IrSiS in P2₁/c | DFT-r2SCAN | density: 8.76 g/cm³ | cohesive energy: 5.64 eV/atom
Rb₃SbSe₂F₄ in C2 | DFT-HSE06 | calculated least direct gap: 2.67 eV
Ti₃InC₂ in P6₃/mmc | DFT-r2SCAN | density: 5.84 g/cm³ | energy above competing phases: -16 meV/atom | cohesive energy: 6.17 eV/atom | states at Fermi level: 0.27 per eV per atom
YPtGe in P6₃/mmc | DFT-r2SCAN | density: 9.93 g/cm³ | cohesive energy: 5.74 eV/atom | states at Fermi level: 0.649 per eV per atom
Fe2Co in I4/mmm | DFT-r2SCAN | formation energy: -0.2 eV/atom
FeS in I4̄m2 | r²SCAN+rVV10 | lead of parallel spins with both orders on one structure: -281.0 meV per magnetic atom | change of the lead of parallel spins for each 1% more volume: 6.09 meV per magnetic atom | size of the moments with parallel spins over that in the opposed order: 1.11 | share of the antiparallel order's lead that 1% more volume takes away: 2.2 % | lead of the antiparallel order, with both orders on one structure: 281 meV per magnetic atom
CrBTeO₅ in P2₁/m | r²SCAN+U | formation energy: -2.0 eV/atom
thortveitite-type Cd₂As₂O₇ in C2/m | r²SCANh | calculated least direct gap: 4.00 eV | density: 5.38 g/cm³ | energy above competing phases: -4 meV/atom
CeMgF₆ in Fm3̄m | DFT-PBE | volume: 18 Å³/atom
RbAuF4 in I4/mcm | DFT-r2SCAN | volume: 19 Å³/atom [experimental value: volume 18.86 Å³/atom (diffraction)]
HgAuI₃ in Cc | r²SCAN+rVV10 | shear modulus: 6 GPa | Young's modulus: 15 GPa
Rb₃K₇Cd₃O₈ in Cm | DFT-PBEsol | calculated band gap: 1.1 eV
Ti₃SBr₇ in P3m1 | r²SCAN+rVV10 | magnetic moment: 0.3 μB/atom
LuHfAs₂ in P4̄m2, no spin | DFT-r2SCAN | volume: 29 Å³/atom
LuOs₂B₂ in Fdd2, no spin | DFT-r2SCAN | volume: 14 Å³/atom
Ca₂PdGe in Cmcm | DFT-r2SCAN | magnetic moment: 0.0 μB/atom
CrFeB8 in P21 | DFT-PBE | calculated band gap: 0.0 eV
Bi₂MnO₃F₃ in P2₁ | r²SCAN+rVV10 | formation energy: -2.2 eV/atom
Sc₃SnB in Pm3̄m | DFT-r2SCAN | density: 4.37 g/cm³ | cohesive energy: 4.99 eV/atom | states at Fermi level: 0.241 per eV per atom
ReSiB in Pnma | DFT-r2SCAN | volume: 11 Å³/atom
Mn₂SnOF₄ in Imm2 | DFT-r2SCAN | largest atomic moment: 4.21 μB | magnetisation: 0.00 T | lead of parallel spins over the best other order: -15 meV per magnetic atom
Ca2NiIrO6 in P21/c | DFT-r2SCAN | splitting of the conduction edge between the spins: 1.60 eV
RbMnO₄ in I4₁/a | DFT-r2SCAN | density: 3.28 g/cm³ | energy above competing phases: 19 meV/atom | cohesive energy: 4.12 eV/atom [experimental value: RbMnO4 (Pnma): density 3.24 g/cm³]
SO2Cl2 in Fdd2 | DFT-HSE06 | calculated least direct gap: 5.52 eV
Rb2CeBr4F2 in C2/m | DFT-HSE06 | calculated least direct gap: 2.63 eV
V₄O₄(OH) in Cm | r²SCAN+U | volume: 9 Å³/atom
Tl₂WO₄ in P3̄m1 | DFT-PBE | volume: 22 Å³/atom
BiSb in Cmc21, no spin | r²SCAN+D4 | density: 8.10 g/cm³ | states at Fermi level: 0.10 per eV per atom [experimental value: BiSb (R-3m): density 8.392 g/cm³ (284.15 K, specific gravity of Bi-Sb alloy)]
Ba₂CrSbO₆ in P6̄m2 | r²SCAN+rVV10 | magnetic moment: 0.0 μB/atom
BiNbO₃Se in P2₁/m | DFT-PBE | magnetic moment: 0.0 μB/atom
Ba₂BeBiN in P2₁/m | r²SCAN+rVV10 | density: 4.93 g/cm³ | energy above competing phases: 191 meV/atom | cohesive energy: 4.13 eV/atom
HfCoH₆ in F4̄3m | DFT-r2SCAN | magnetic moment: 0.0 μB/atom